DFT results

Q: What does r2SCAN give for Ca2AuO2Br (R-3m) (remark: without LO-TO splitting)?
A: The top zone-centre optical mode is 603 cm^-1.

Q: What does SevenNet-0 (machine-learned potential) give for SrPd2SiP (I4mm)?
A: The lowest zone-center optical phonon frequency (negative if imaginary) is 62.75 cm^-1.

Task: estimate the WC result for body-centered cubic metallic lithium (+1.2% uniaxial strain parallel to [001]).
Answer: DOS within ~0.2 eV of EF 0.483 states/eV per atom, mean magnitude of the group velocity on the Fermi surface 8.431 10⁵ m/s, orientationally averaged unscreened plasma frequency 6.653 eV, basal-plane Drude plasma energy ħω_p 6.657 eV, c-axis unscreened plasma energy 6.645 eV and bulk resistivity × MFP, directional mean 9.642 10⁻¹⁶ Ω m²
When unstrained Li (Im-3m) is measured, the plasma energy is 6.4 eV (Drude fit to optical data).

Q: What does PBEsol give for LiLaAg2P2 (P-3m1)?
A: The lowest zone-center optical phonon frequency (negative if imaginary) is 80.03 cm^-1.

Task: estimate the HSE06 result for ZrIn2Al (I4/mmm).
Answer: lowest zone-center optical phonon frequency (negative if imaginary) 93.27 cm^-1

Q: What does GFN1-xTB (tight binding) give for Ga4As2BiP (I-4) (+0.8% biaxial strain in the (110) plane)?
A: The volume per atom is 27 Å3/atom.

Task: estimate the HSE12 result for HfTiN2O (I4mm).
Answer: calculated bandgap 2.5 eV

Task: estimate the PBEsol result for Nb8Ag (I4/mmm) ((001) in-plane biaxial strain of +1%, no out-of-plane cell relaxation).
Answer: DOS within ~0.2 eV of EF 0.978 states/eV per atom, E_strained − E_unstrained 4.301 meV/atom and average in-plane normal stress (+ tensile, − compressive) 3.754 GPa

Task: estimate the rVV10 result for FeGa2S4 (iron thiogallate) (C2/m).
Answer: crystal density 3.969 g/cc, ⟨dNN⟩ 2.303 Å, unit-cell parameter a 6.277 Å, b lattice parameter 3.624 Å, unit-cell edge length c 11.90 Å and lattice parameter β (conventional cell) 90.01 deg

Task: estimate the r2SCAN result for CdCuVO4 (Cm).
Answer: E_f -1.6 eV atom⁻¹

Q: What does PBEsol give for In2SSe2 (Cm)?
A: The volume per atom is 28 Å3/atom.

Task: estimate the PBEsol result for BaSrCa2O2Te2 (P3m1) ((0001)-plane biaxial strain: +3.6%) (remark: without LO-TO splitting).
Answer: top zone-centre optical mode 548 cm^-1

Task: estimate the PBEsol result for MgCdZnO3 (P-3m1) (-3% uniaxial strain parallel to [0001]).
Answer: lowest zone-center optical phonon frequency (negative if imaginary) 62.54 cm^-1

Q: What does MACE-MPA-0 (machine-learned potential) give for Sr4La2AlInO2 (I4/mmm)?
A: The bulk modulus B is 47 GPa.

Q: What does r²SCAN+D3(BJ) give for Hf4TiS6Se4 (P3m1) (remark: doubtful)?
A: The electron effective mass m* is 1.11 m_0.

Task: estimate the HSE06 result for BaCaBO3F (P-6).
Answer: calculated minimum vertical band gap 5.080 eV

Q: What does PBEsol+U give for CdZn2SeTe2 (P3m1) (remark: doubtful: the gap is so narrow that the bands may be inverted)?
A: The electron effective mass m* is 0.06 m_0.

Task: estimate the B3PW91 result for ordered BeSe0.5Te0.5 (I-42d) ((100)-plane biaxial strain: +1.5%).
Answer: calculated minimum vertical band gap 3.481 eV

Q: What does PET-OMat-S (machine-learned potential) give for MoWFe6Si4 (I4/mmm)?
A: The Voigt–Reuss–Hill shear modulus is 128.3 GPa, the polycrystalline Young's modulus (Hill) is 327.7 GPa, the highest Γ-point phonon frequency of the simulation cell is 433.4 cm^-1, the enthalpy of mixing ΔH_mix from the P4/mmm end members WFe3Si2 and MoFe3Si2 is -0.032 meV/atom, the isotropic Poisson ratio (VRH) is 0.277 and the polycrystalline P-wave velocity is 6.837 km/s.

Q: What does r2SCAN give for Na2SrSbF (P4/mmm)?
A: The electron effective mass m* is 0.23 m_0.

Task: estimate the r2SCAN result for ordered Cd0.5Hg0.5S (R3m).
Answer: volume per atom 26 Å3/atom

Task: estimate the HSE06 result for In4GaAs3Sb2 (Cm) (remark: doubtful: it includes the strain energy of another functional's geometry).
Answer: E_f -0.3 eV atom⁻¹

Q: What does r2SCAN give for wolframite-type magnesium molybdate?
A: The electron effective mass m* is 1.81 m_0.

Task: estimate the BLYP result for Na2CdTe2 (P3m1).
Answer: electron effective mass m* 0.10 m_0

Task: estimate the PBEsol result for TiSnPtSe6 (Cm).
Answer: calculated bandgap 0.4 eV

Q: What does PET-MAD-S 1.6+D3(BJ) (machine-learned potential) give for Al7As3Sb4 (R3m)?
A: The lowest zone-center optical phonon frequency (negative if imaginary) is 33.07 cm^-1, the lattice thermal conductivity at room temperature, averaged over x, y and z is 26.10 W/m·K, the lattice contribution to the thermal conductivity normal to the c axis at room temperature is 29.84 W/m·K, the κL,c(300 K) is 18.62 W/m·K and the Tr(κL)/3 at room temperature with zero isotopic mass variance is 26.40 W/m·K.

Q: What does HSE06 give for CoAu2CuSn2 (Immm) (+0.75% uniaxial strain along [100]) (remark: not the ground state)?
A: The calculated bandgap is 0.0 eV.

Task: estimate the PBEsol result for RbK2TeH (P4/mmm).
Answer: E_f -0.7 eV atom⁻¹

Q: What does LDA give for TaCo2Ni (P4/mmm)?
A: The net magnetic moment μ is 0.2 μ_B/atom.

Task: estimate the PBEsol result for PbGeTe4 (I422).
Answer: DOS within ~0.2 eV of EF 0.223 states/eV per atom

Task: estimate the HISS result for Ga4Al2As3P3 (P3m1) (remark: doubtful).
Answer: electron effective mass m* 0.50 m_0

Q: What does HSE06 give for Pt4CuAl3 (P4/mmm)?
A: The calculated bandgap is 0.0 eV.